First-principles data

Calculations on Ga2Al3SbP4 (Cm, no. 8) with PBEsol+D3(BJ) (remark: doubtful: it includes the strain energy of another functional's geometry) yield a formation energy of -0.35 eV per atom. With DFT-PBEsol, we obtain for SrMgZn2 (R-3m, no. 166) a formation energy of -0.13 eV per atom. With DFT-PBEsol, we obtain for Al4Ga2AsP5 (P1, no. 1) a formation energy of -0.49 eV per atom. With DFT (r2SCAN), we obtain for Ti2TaBi (P4/mmm, no. 123) a formation energy of -0.12 eV per atom. Calculations on ZnAs2 (P2_1/c, no. 14) with DFT (r2SCAN) yield a formation energy of -0.23 eV per atom. When it is measured, the formation enthalpy is -73.61 kJ/mol, or -0.2543 eV/atom (emf of a molten-salt cell). Calculations on SrRhGa (P4/nmm, no. 129) with PET-OMAD-S (machine-learned potential) yield a formation energy of -0.61 eV per atom. Calculations on Ac2La4O8IBr (I4/mmm, no. 139) with DFT-PBEsol yield a formation energy of -3.31 eV per atom. Calculations on La2AgF8 (C2/m, no. 12) with SevenNet-l3i5 (machine-learned potential) yield a formation energy of -3.31 eV per atom.